Simulation summary

CuHg2BS4 (#82) by PET-OMat-S (machine-learned potential) -> volume 19.7 Å³ per atom
NaCaCdSb (#216) by r2SCAN (remark: doubtful: the gap is so narrow that the bands may be inverted) -> hole mass (harmonic mean over directions) 0.113 m_e
Pb4SSe2Te (P4/mmm), +1% biaxial strain in the (001) plane, other dimensions held by GFN1-xTB (tight binding) -> lowest optical phonon at the zone centre (negative if imaginary) -162.4 cm⁻¹
Na5PS (#123) by HSE06 -> computed band gap 1.31 eV
Au5InSb (#123), with the lattice vectors of Pd5InSb by HSE06 -> computed band gap 0.00 eV
Sr2CN2F2 (#164), +0.5% axial strain in the [1-100] direction by PBEsol -> lowest optical phonon at the zone centre (negative if imaginary) 70.29 cm⁻¹
Rb2Na2HgP2 (R-3m) by PBEsol (remark: without LO-TO splitting) -> top optical phonon 339 cm⁻¹
ScGe2NbO8 (#82) by r2SCAN -> energy of formation -2.54 eV per atom
Ti3Mg2 (#166), biaxially strained by -0.8% in the (0001) plane by r2SCAN-L -> density of states within about 0.2 eV of the Fermi level 1.107 states/eV per atom, spin polarisation near the Fermi level -0.20 %, largest spin moment on one atom 0.801 μB
RbZnAlBr6 (#149) by PBEsol (remark: doubtful) -> hole mass (harmonic mean over directions) 1.441 m_e
rutile-type RuO2 by r2SCAN -> volume 10.4 Å³ per atom [measured: volume = 10.46 Å³/atom (diffraction)]
Rb2In4IClBr4 (#65) by HSE06 -> hole mass (harmonic mean over directions) 0.533 m_e, highest zone-centre vibration of the computed cell 124.3 cm⁻¹
GaAl2As3 (Immm) by PBEsol (remark: without LO-TO splitting) -> top optical phonon 244 cm⁻¹
MgCd2S3 (#119), +1.5% axial strain in the [001] direction by PBEsol -> computed band gap 1.62 eV
ZnCdSn2P2As2 (C2) by HISS -> computed band gap 1.34 eV
chalcopyrite ZnSiAs2 (#122) by PBEsol -> volume 21.4 Å³ per atom